Benchmark for spinel LiMn2O4

Volume. Calculations give 9.65 Å³/atom with GGA-PBE, 9.37 Å³/atom with r²SCAN, 9.329 Å³/atom with GGA-PBEsol and 10.54 Å³/atom with PET-OMat-S (machine-learned potential). Measurements give 10.02 Å³/atom (diffraction), 10.01 Å³/atom (diffraction) and 10.01 Å³/atom (diffraction).

Formation energy. Calculations give -1.855 eV/atom with GGA-PBE and -2.123 eV/atom with r²SCAN. In the lab it is -1381 kJ/mol, or -2.044 eV/atom (formation enthalpy, 298 K).